Computed values

compound; space group; experiment; method; formation energy [eV/atom]
K3Pd2H4; Cmcm; -; r²SCAN; -0.27
Co2ZnAl; P4/mmm; -; r²SCAN; -0.20
V3Ni12Zn; P4/mmm; -; r²SCAN; -0.19
NaGaSn2Cl6; R3; -; r²SCAN+rVV10; -1.27
AgCN; R3m; formation enthalpy = 146 kJ/mol (298 K, tabulated standard enthalpy); r²SCAN+rVV10; 0.49
K2Se5S4; P1; -; r²SCAN+rVV10; -0.39
Ba8InAl2; Immm; -; r²SCAN; -0.16
K2HgGeSe4; I-42m; -; r²SCAN+rVV10; -0.84